Calculations on antifluorite K₂S with revTPSS yield a mean atomic volume of 34.5 Å^3/atom. As measured, it has a volume of 33.65 Å³/atom (diffraction). With G0W0 from HSE06, we obtain for orthorhombic GaDy₄SbS₉ (Aea2) (single point on the r2SCAN geometry) (remark: 4f levels left out) a computed energy band gap of 3.67 eV. Experimentally, it has a band gap of 2.58 eV (orthorhombic). Calculations on Zr2Ga (I4/mcm) with rVV10 yield a mean atomic volume of 20.8 Å^3/atom. When it is measured, the volume is 20.39 Å³/atom (diffraction). With PBE+D3, we obtain for monoclinic AuTeI (P2₁/c) a formation energy of -0.07 eV/atom. With r²SCAN0, we obtain for B20 MnSi a formation energy of 0.10 eV/atom. As measured, it has a formation enthalpy of -58.62 kJ/mol, or -0.30375 eV/atom. Calculations on NaCl-type SrO with BEEF-vdW, with its ensemble's spread yield a formation energy of -2.83 eV/atom. When SrO (Fm-3m) is measured, the formation enthalpy is -592 kJ/mol, or -3.068 eV/atom (NaCl type, 298 K). Calculations on rutile-type IrO₂ with DFT (r2SCAN) yield a mean atomic volume of 10.6 Å^3/atom. In the lab, it shows a volume of 10.68 Å³/atom (diffraction). Calculations on lacunar spinel Mo₄GaS₈ (F4̄3m) with rev-vdW-DF2 yield a magnetic moment of 0.08 Bohr magnetons per atom. Calculations on monoclinic Ta₂Ba₃Se₉ (P2₁/c) with vdW-DF2 yield a mean atomic volume of 32.1 Å^3/atom. As measured, Ta2Ba3Se9 (P21/c) has a volume of 28.37 Å³/atom (273 K, diffraction). With revPBE, we obtain for rock-salt CoO (Fm-3m) a mean atomic volume of 9.5 Å^3/atom. As measured, CoO (Fm-3m) has a volume of 9.68 Å³/atom (diffraction). With revPBE, we obtain for scheelite-type KIO₄ a unit cell dimension a of 6.022 Å and a lattice constant c of 13.786 Å. As measured, KIO4 (I41/a) has a = 5.76, c = 12.66 Å (H0_4 type). With rev-vdW-DF2, we obtain for monoclinic MoAg₂I₄O₁₄ (C2/c) a mean atomic volume of 14.5 Å^3/atom. In experiments on it, the volume is 14.80 Å³/atom (293 K, diffraction). Calculations on melilite-type ZnCa₂Si₂O₇ with DFT (PBE) yield a static dielectric constant ε0 of 13.1. Experiment gives it a static permittivity of 11 (polycrystal, microwave measurement). With MS2, we obtain for orthorhombic FeSi₂ a unit cell dimension a of 9.777 Å, a unit-cell parameter b of 7.685 Å and a lattice constant c of 7.784 Å. When it is measured, a = 9.879, b = 7.799, c = 7.839 Å (on the paper's own axes). Calculations on orthorhombic Th₂S₃ (Pnma) with r²SCAN, corrected for spin-orbit coupling yield a formation energy of -2.22 eV/atom. When it is measured, the formation enthalpy is -258.6 kcal/mol, or -2.243 eV/atom (298 K, solution calorimetry). With DD-r²SCANH with spin-orbit coupling, we obtain for GaF3 (R-3c) (on the r2SCAN structure) a computed minimum direct band gap of 11.54 eV. As measured, it has a band gap of 9.6 eV (rhombohedral). Calculations on triclinic Ba₂B₁₀O₁₇ (P1̄) with r²SCAN+D4 yield a unit cell dimension a of 6.706 Å, a unit-cell parameter b of 9.826 Å, a lattice constant c of 9.972 Å, a unit-cell parameter α of 77.04 degrees, a crystallographic angle β of 83.38 degrees and a γ of 73.56 degrees. With vdW-DF-cx, we obtain for cubic Bi₄Pd₃Ce₃ (I4̄3d) a computed energy band gap of 0.21 eV. Calculations on rhombohedral RbClO₃ (R3m) with r²SCAN+D4 yield a highest Γ-point phonon frequency including LO-TO splitting of 1023 1/cm. Calculations on zinc blende InSb (F4̄3m) with rVV10 yield a mean atomic volume of 36.9 Å^3/atom. As measured, InSb (F-43m) has a volume of 34.12 Å³/atom (diffraction). Calculations on pyrite-type MnSe2 (Pa-3) (on the r2SCAN structure) with r²SCAN+DMFT at 600 K, paramagnetic yield a computed energy band gap of 1.50 eV. Calculations on α-SrSiO₃ (C2/c) with RPBE yield a computed energy band gap of 4.70 eV. With r²SCAN+D3, we obtain for monoclinic TiCaSiO₅ (C2/c) a bulk modulus of 139 GPa. When it is measured, the bulk modulus is 131.4 GPa (titanite structure, A2/a, isothermal, high-pressure phase, fit to data above 3.6 GPa, K' fixed at 4, high-pressure X-ray diffraction). Calculations on rhombohedral SbI₃ (geometry from r2SCAN plus rVV10 nonlocal correlation) with r²SCAN0 yield a computed minimum direct band gap of 3.39 eV. When it is measured, the band gap is 2.2 eV. Calculations on alpha-Dy₂S₃ with DFT (PBE) yield a unit cell dimension a of 7.316 Å and a lattice constant c of 15.199 Å. Experiment gives it a = 7.282, b = 3.878, c = 15.14 Å (295 K, powder X-ray diffraction, on the paper's own axes). Calculations on A15 V₃Si (Pm3̄n) with revTPSS yield a c33 of 268 GPa, a c44 of 72.7 GPa and a c66 of 72.7 GPa. Experiment gives V3Si (Pm-3n) a C44 of 81 GPa (300 K). Calculations on tetragonal AuI (P4₂/ncm) (geometry from r2SCAN plus rVV10 nonlocal correlation) with AFQMC yield a crystal cohesive energy of 2.53 eV/atom. As measured, it has a cohesive energy of 501 kJ/mol (heats of formation). With DFT (PBE), we obtain for zinc blende ZnTe a formation energy of -0.47 eV/atom. In experiments on ZnTe (F-43m), the formation enthalpy is -30 kcal/mol (298 K). Calculations on cubic In₃Gd (Pm3̄m) with optB86b-vdW yield a spin moment at the Gd site of 7.00 μ_B. Calculations on TlCuSe2 (I-42d) with optB88-vdW yield a unit cell dimension a of 5.957 Å and a lattice constant c of 11.998 Å. As measured, TlCuSe2 (I-42d) has a = 5.844, c = 11.65 Å (chalcopyrite, L.T., 298 K). Calculations on L12 Ni₃Si with r²SCAN+D3 yield a formation energy of -0.47 eV/atom. Experimentally, it has a formation enthalpy of -35.5 kcal/mol (298 K). Calculations on celestine (SrSO₄) (Pnma) with BLYP yield a unit cell dimension a of 8.528 Å, a unit-cell parameter b of 5.561 Å and a lattice constant c of 7.033 Å. As measured, it has a = 8.36 Å (synchrotron powder XRD, on the paper's own axes).